crystal & space group & system & functional & remark & ω_max(Γ) [cm-1] & expt. \\
\hline
chalcopyrite AgGaSe2 & - & -1.2% biaxial strain in the (001) plane & CHGNet 0.3.0 (machine-learned potential) & without LO-TO splitting & 175 & unstrained AgGaSe2 (I-42d): highest zone-centre phonon = 252 cm⁻¹ (by infrared spectroscopy) \\
Co2NiSi6 & #139 & +2.4% biaxial strain in the (001) plane & GFN1-xTB (tight binding) & without LO-TO splitting & 365 & - \\
GeHf2C2Sn & #44 & - & PET-MAD-S 1.6 (machine-learned potential) & without LO-TO splitting & 667 & - \\
MnZnOS & #156 & -2.25% uniaxial strain along [0001], other dimensions held & DFT-PBE & without LO-TO splitting & 442 & - \\
Si2C3 & #119 & -2.4% uniaxial strain along [001] & DFT-PBEsol & without LO-TO splitting & 1021 & - \\
ordered InSe0.5S0.5 & #160 & - & PET-OMat-S+D3(BJ) (machine-learned potential) & without LO-TO splitting & 259 & - \\
InGaSe2 & P63mc & -1.5% biaxial strain in the (0001) plane, other dimensions held & PET-OMat-S+D3(BJ) (machine-learned potential) & without LO-TO splitting & 268 & - \\
B1 InN & - & +1.5% biaxial strain in the (001) plane & SevenNet-0 (machine-learned potential) & without LO-TO splitting & 340 & InN (F-43m): highest zone-centre phonon = 457 cm⁻¹ (film, Raman scattering) \\
ordered Si0.125Ge0.875 & #215 & +1.6% biaxial strain in the (111) plane, other dimensions held & DFT (LDA) & without LO-TO splitting & 379 & - \\
NiAg3 & #58 & - & PET-OMat-S (machine-learned potential) & without LO-TO splitting & 202 & - \\
Hf2InS3 & #164 & - & PET-OMat-S (machine-learned potential) & without LO-TO splitting & 370 & - \\
CdZnSeTe & #160 & - & MACE-MPA-0+D3(BJ) (machine-learned potential) & without LO-TO splitting & 177 & - \\
RuSi2 & Fm-3m & - & CHGNet 0.3.0 (machine-learned potential) & without LO-TO splitting & 126 & - \\
WS2 & - & 2D sheet, +1% biaxial strain in its plane & GFN1-xTB (tight binding) & without LO-TO splitting & 443 & - \\
ZnTe & P63mc & - & PBE+D3 & without LO-TO splitting & 210 & ZnTe (zinc blende, F-43m): highest zone-centre phonon = 177 cm⁻¹ (single crystal, 300 K, off-resonance Raman) \\
Pt2BeAg & #225 & - & DFT-PBEsol & without LO-TO splitting & 232 & - \\